| Crystal | Symmetry | Case | Functional | Remark | Result | measured |
|---|---|---|---|---|---|---|
| Ga5N3P2 | R3m | - | LDA | doubtful: it includes the strain energy of another functional's geometry | formation energy -0.47 eV per atom | - |
| monoclinic Ba2BiTaO6 | - | under uniaxial strain of -0.75% in the [001] direction | LDA | - | volume 15.1 Å³ per atom | - |
| LaAg2AlPb | I41/amd | - | PET-MAD-S 1.6 (machine-learned potential) | - | shear modulus (Hill average) 26.72 GPa; Young's modulus (Hill average) 71.52 GPa; highest zone-centre vibration of the computed cell 307.2 cm⁻¹; energy relative to the P4/mmm order -15.08 meV/atom; Poisson's ratio (Hill average) 0.339; longitudinal speed of sound in a polycrystal 3.615 km/s | - |
| Ga5N2P2As | Imm2 | - | r²SCAN | - | formation energy -0.36 eV per atom | - |
| Ca3Al3Sn2NbO14 | P321 | - | revTPSS | - | electron effective mass 0.50 electron masses | - |
| tungsten oxytetrabromide | I4 | biaxially strained by -0.75% in the (001) plane | r2SCAN+rVV10 | - | calculated smallest direct gap 1.250 eV | - |
| UIr2 | Fd-3m | - | GGA-PBEsol | - | volume 17.1 Å³ per atom | volume = 17.64 Å³/atom (diffraction) |
| CrFCl2 | Immm | biaxially strained by -1% in the (001) plane | r2SCAN+rVV10 | - | hole mass (harmonic mean over directions) 1.939 m_e; largest spin moment on one atom 2.897 μB; energy relative to the unstrained cell 2.403 meV/atom; mean in-plane stress, positive in tension -1.948 GPa | - |
| MgCd2SSe2 | Imm2 | - | GGA-PBEsol | - | bulk modulus 53 GPa | - |
| MgCu5S3Te3 | P3m1 | - | MACE-MPA-0 (machine-learned potential) | - | bulk modulus 52 GPa | - |
| CaMgYTaO6 | F-43m | - | GGA-PBEsol | - | calculated band gap 3.19 eV | - |
| Ba3ZrTi2O9 | Pmm2 | at 1.5 GPa | r²SCAN | - | volume 13.5 Å³ per atom | - |
| NiB4 | R-3m | biaxially strained by -1.6% in the (0001) plane | HSE | - | density of states within about 0.2 eV of the Fermi level 0.095 states/eV per atom; energy relative to the unstrained cell 5.021 meV/atom; mean in-plane stress, positive in tension -6.920 GPa | - |
| La4OsRhFe2Si8 | Cm | biaxially strained by +1.5% in the (001) plane | GGA-PBEsol | - | volume 18.4 Å³ per atom | - |
| InGa2BSb4 | P-4m2 | - | HSE | - | calculated smallest direct gap 0.258 eV | - |
| Fe6BGe2 | P-62m | - | rMGGAC | - | density of states within about 0.2 eV of the Fermi level 0.434 states/eV per atom; spin polarisation near the Fermi level -70.15 %; largest spin moment on one atom 2.569 μB | - |
| FeCoNi2B4 | Pm | - | r²SCAN | - | density of states within about 0.2 eV of the Fermi level 0.396 states/eV per atom | - |
| Al4As3Sb | R3m | -1% uniaxial strain along [0001] | HSEsol | - | electron effective mass 0.31 electron masses | - |
| TaMo15 | Pm-3m | biaxially strained by +1% in the (001) plane | GGA-PBEsol | - | volume 15.6 Å³ per atom | - |
| Ti5Fe4Rh | P4/mmm | - | TM | - | formation energy -0.47 eV per atom | - |
| AgCuAuSn | Pmmm | - | vdW-DF2 | - | density of states within about 0.2 eV of the Fermi level 0.292 states/eV per atom | - |
| Cr2Ru3Ga | P4/mmm | - | GGA-PBEsol | - | orbital moment of the most magnetic element 0.018 μB; Poisson's ratio (Hill average) 0.308; longitudinal speed of sound in a polycrystal 6.175 km/s; transverse speed of sound in a polycrystal 3.255 km/s; elastic Debye temperature 462.1 K | - |
| IrCo6Ti5 | Cmmm | - | GGA-PBEsol | - | density of states within about 0.4 eV of the Fermi level 0.916 states/eV per atom | - |
| V2NbGa2 | P4/mbm | - | r²SCAN | - | volume 14.9 Å³ per atom | - |
| ordered Mg0.25Zn0.75Te | P-43m | - | GGA-PBEsol | - | density 5.178 g/cm³; mean distance to the nearest neighbour 2.657 Å; lattice constant a 6.166 Å; mean distance from the Zn site to its 4 nearest neighbours 2.643 Å | - |
| Sc5IrGa2 | I4/mmm | on the lattice of Ti5IrGa2 | r²SCAN | - | bulk modulus 191 GPa | - |
| SrPdSe | I41md | keeping the SrPdTe lattice | HSE | - | calculated band gap 0.42 eV | - |
| Ba2Zr2S5 | P4/mmm | - | SCAN | - | density of states within about 0.2 eV of the Fermi level 0.406 states/eV per atom | - |
| ordered In0.25Ga0.375Al0.375As | P3m1 | biaxially strained by -0.8% in the (10-10) plane | r²SCAN | - | volume 23.9 Å³ per atom | - |
| La2Cu2PbSn | P-6m2 | biaxially strained by +0.8% in the (0001) plane | GGA-PBEsol | - | density of states within about 0.2 eV of the Fermi level 0.298 states/eV per atom; energy relative to the unstrained cell 1.400 meV/atom; mean in-plane stress, positive in tension 1.105 GPa | - |
| MnAl6Sn2 | P-62m | - | r²SCAN | - | elastic constant C13 46.37 GPa; elastic constant C33 92.09 GPa; elastic constant C44 35.06 GPa; largest spin moment on one atom 1.149 μB; Poisson's ratio (Hill average) 0.308; longitudinal speed of sound in a polycrystal 4.984 km/s | - |
| Ba4Co | Pm-3m | - | HISS | - | lowest optical phonon at the zone centre (negative if imaginary) 30.61 cm⁻¹ | - |